DFT results

According to r2SCAN+rVV10, BaCuPF in P4/nmm has a volume of 19.0 Å³ per atom.
According to GFN1-xTB (tight binding), SnGe4 in Imma has a volume of 25.8 Å³ per atom.
At the WC level, Pd3Cu in P6_3/mmc shows a volume of 14.0 Å³ per atom.
According to OFR2, CaCuO2 in P4/mmm has a volume of 11.5 Å³ per atom.
According to r2SCAN+D3(BJ), Sc6As2PSe3 in C2/m (+1.2% uniaxial strain along [100]) has a volume of 19.8 Å³ per atom.
According to DFT-r2SCAN, theta-MnN in I4/mmm (-1.5% uniaxial strain along [110]) has a volume of 9.1 Å³ per atom.
According to DFT-r2SCAN, Ba2SrCdS4 in Cmmm has a volume of 29.2 Å³ per atom.
At the GFN1-xTB (tight binding) level, ordered Sn0.375Si0.125Ge0.5 in Pmm2 (at 6 GPa) shows a volume of 25.0 Å³ per atom.
According to PBE0, GaSbSSe3 in P1 has a volume of 30.0 Å³ per atom.
At the r2SCAN+D3(BJ)+SOC level, HfWNbC3 in I4mm shows a volume of 11.2 Å³ per atom.
At the rVV10 level, Sc2OS2 in Cmc2_1 shows a volume of 16.7 Å³ per atom.
According to AM05, lithium peroxide (LiO) in P4_2/mnm has a volume of 10.0 Å³ per atom. In experiments on LiO (P63/mmc), the volume is 8.37 Å³/atom (diffraction).
According to PBE0, LiFeO6Cl in P312 has a volume of 9.6 Å³ per atom.
At the r2SCAN+SOC level, Ag4SrAs2 in R-3m shows a volume of 21.0 Å³ per atom.
At the DFT-r2SCAN level, BaSrCa2P2O in I4mm (-0.5% uniaxial strain along [001]) shows a volume of 24.6 Å³ per atom.
At the GFN1-xTB (tight binding) level, Ge7C in Cm shows a volume of 21.2 Å³ per atom.